Simulation summary

r2SCAN predicts that Al7C3N3 [P6_3mc] (at 600 K) has a median mean free path of heat-carrying phonons of 19 nm, a median velocity of the phonons responsible for heat conduction of 5.1 km/s and a median τ of heat-carrying phonons of 3.8 ps.
r²SCAN+rVV10 and r²SCAN predicts that rubidium copper tantalum telluride (RbCu2TaTe4) [Ama2] has a centre of the most intense infrared absorption band of 228 1/cm, an absolute infrared intensity of the most intense band of 61.7 km/mol, a sum of IR intensities of 290 km/mol and a frequency of the highest polar LO mode of 233 1/cm.
r²SCAN+rVV10 predicts that platinum tin selenide (PtSnSe4) [P2/m] (at 600 K) has a median mean free path of heat-carrying phonons of 29 nm, a median velocity of the phonons responsible for heat conduction of 2.3 km/s and a median τ of heat-carrying phonons of 11 ps.
r2SCAN gives alpha-Zr2N2S (at 600 K) an ω at 50% κ_ph accumulation (100 nm grains) of 131 1/cm and an ω at 90% κ_ph accumulation (100 nm grains) of 282 1/cm.
r²SCAN+rVV10 predicts that barium selenide (BaSe3) [P-42_1m] (at 300 K) has an ω at 50% κ_ph accumulation (100 nm grains) of 43 1/cm and an ω at 90% κ_ph accumulation (100 nm grains) of 87 1/cm.
r²SCAN+rVV10 predicts that iron vanadium selenide (FeVSe2) [P-4m2] (at 600 K) has a median speed of the phonons responsible for heat conduction along the easiest heat-flow direction of 1.9 km/s and a median lifetime of phonons carrying heat along the best-conducting direction of 8.0 ps.
r²SCAN with spin–orbit coupling gives electron transport in barium sulfide (BaS3) [P2_12_12] an absolute Seebeck coefficient S(T = 900 K) at doping level N = 1e+18 cm⁻³ of -591 μV/K, an absolute Seebeck coefficient S(T = 900 K) at doping level N = 1e+19 cm⁻³ of -397 μV/K, an absolute Seebeck coefficient S(T = 900 K) at doping level N = 1e+20 cm⁻³ of -211 μV/K and an absolute Seebeck coefficient S(T = 900 K) at doping level N = 1e+21 cm⁻³ of -92 μV/K.
r2SCAN predicts that barium zirconium tin oxide (Ba3ZrSn2O9) [P-3m1] (at 600 K) has an ω at 50% κ_ph accumulation (100 nm grains) of 106 1/cm and an ω at 90% κ_ph accumulation (100 nm grains) of 298 1/cm.
r²SCAN+rVV10 predicts that Cs2Rb2ZnAs2 [R-3m] (at 300 K) has a cubic force at classical thermal amplitudes (% of harmonic) of 28, a 4ph percentage of the scattering rate of heat-carrying modes of 14 and a wave-like tunneling share of κ_L in percent of 11.
HSE06 with spin–orbit coupling gives electron transport in HfZrTiNi2Pd2As4 [Pm] an absolute Seebeck coefficient S(T = 900 K) at doping level N = 1e+18 cm⁻³ of -8 μV/K, an absolute Seebeck coefficient S(T = 900 K) at doping level N = 1e+19 cm⁻³ of -8 μV/K, an absolute Seebeck coefficient S(T = 900 K) at doping level N = 1e+20 cm⁻³ of -17 μV/K and an absolute Seebeck coefficient S(T = 900 K) at doping level N = 1e+21 cm⁻³ of -64 μV/K.
HSE06 with spin–orbit coupling gives hole carriers in zirconium tin fluoride (ZrSnF6) [Fm-3m] an absolute Seebeck coefficient S(T = 900 K) at doping level N = 1e+18 cm⁻³ of 728 μV/K, an absolute Seebeck coefficient S(T = 900 K) at doping level N = 1e+19 cm⁻³ of 530 μV/K, an absolute Seebeck coefficient S(T = 900 K) at doping level N = 1e+20 cm⁻³ of 333 μV/K and an absolute Seebeck coefficient S(T = 900 K) at doping level N = 1e+21 cm⁻³ of 148 μV/K.
r2SCAN gives intermetallic Sc11Ru4 [Fm-3m] a mean on-site interatomic force constant (IFC) for Sc of 102 N/m and a mean on-site interatomic force constant (IFC) for Ru of 100 N/m.
r2SCAN gives LaAu2(SO4)4 [C2/m] (at 300 K) a phonon frequency below which 50% of the heat is carried of 42 1/cm and a phonon frequency below which 90% of the heat is carried of 173 1/cm.
r2SCAN predicts that MnGa2Se4 [I-4] (remark: without LO-TO splitting) has a highest phonon wavenumber at q = 0 (without LO–TO splitting) of 247 1/cm. Experimentally, it has a highest zone-centre phonon of 255.3 cm⁻¹ (single crystal, 295 K, polarised Raman).
r2SCAN gives magnesium zinc oxide (Mg2ZnO3) [Cc] an enthalpy of formation of -2.43 eV per atom.
r²SCAN+rVV10 predicts that Rb6OTe2 [P-3m1] (at 300 K) has a lattice thermal conductivity of 0.64 W/(m K), a κ_L (isotopically pure) of 0.64 W/(m K), a lattice thermal conductivity κ_L for 100 nm grains of 0.55 W/(m K), a lattice contribution to the thermal diffusivity of 0.57 mm²/s, a C_V per unit volume of 1.12 MJ/(m³ K) and an anharmonic phonon line width in % of frequency (heat-capacity-weighted average) of 4.4.
r²SCAN and r²SCAN+rVV10 gives cadmium beryllium telluride (Cd4BeTe5) [I-4] a refractive index for light polarized perpendicular to the c axis of 2.728 and a refractive index for polarisation parallel to the c-axis of 2.742.
HSE06 with spin–orbit coupling predicts that InTeS [P2_1/c] has a 300 K intrinsic carrier concentration of 3.7e+15 cm^-3, a 600 K intrinsic carrier concentration of 9.5e+17 cm^-3 and a 900 K intrinsic carrier concentration of 7.6e+18 cm^-3.
r²SCAN with spin–orbit coupling predicts that Cu2HgSnSe3S [Cm] (remark: The undoped crystal's own electrons and holes change the coefficient by 10 μV/K or more up to 10¹⁹ per cm³ at 300 K, up to 10²⁰ at 600 K and up to 10²⁰ at 900 K, and the second set's often at heavier doping and lower temperature too. Those values, of which some even have their sign reversed, hang on the gap, and on giving electrons and holes the same relaxation time. r2SCAN can close a real gap. HSE06 gives these bands a gap of 0.40 eV) has an undoped conductivity-to-relaxation-time ratio in the third most conductive principal direction at 300 K of 0.68 ×10¹⁸ per Ω m s, an undoped conductivity-to-relaxation-time ratio in the third most conductive principal direction at 600 K of 2.1 ×10¹⁸ per Ω m s and an undoped conductivity-to-relaxation-time ratio in the third most conductive principal direction at 900 K of 4.5 ×10¹⁸ per Ω m s.
r²SCAN+rVV10 gives MgB [R-3m] a Mg-projected mean phonon frequency of 251 1/cm and a B-projected mean phonon frequency of 594 1/cm.
r2SCAN predicts that strontium copper arsenide (SrCuAs) [P6_3/mmc] has an average high-frequency dielectric constant ε_∞ of 11.81.
r2SCAN gives Ta2NbO7F [Cmmm] (remark: has imaginary modes) a phonon ω_min (imaginary modes negative) of -193 1/cm, a phonon cut-off frequency ν_max of 985 1/cm and a highest LO phonon frequency at Γ of 962 1/cm.
r2SCAN gives BaCr2S4 [Pmmn] a calculated minimum direct band gap of 1.93 eV.
r2SCAN gives Na5TbMo4O16 [I41/a] an electron–LO-phonon coupling constant α_e of 6.28, a Fröhlich coupling constant α for holes of 8.86 and an effective longitudinal optical phonon frequency of 52 meV.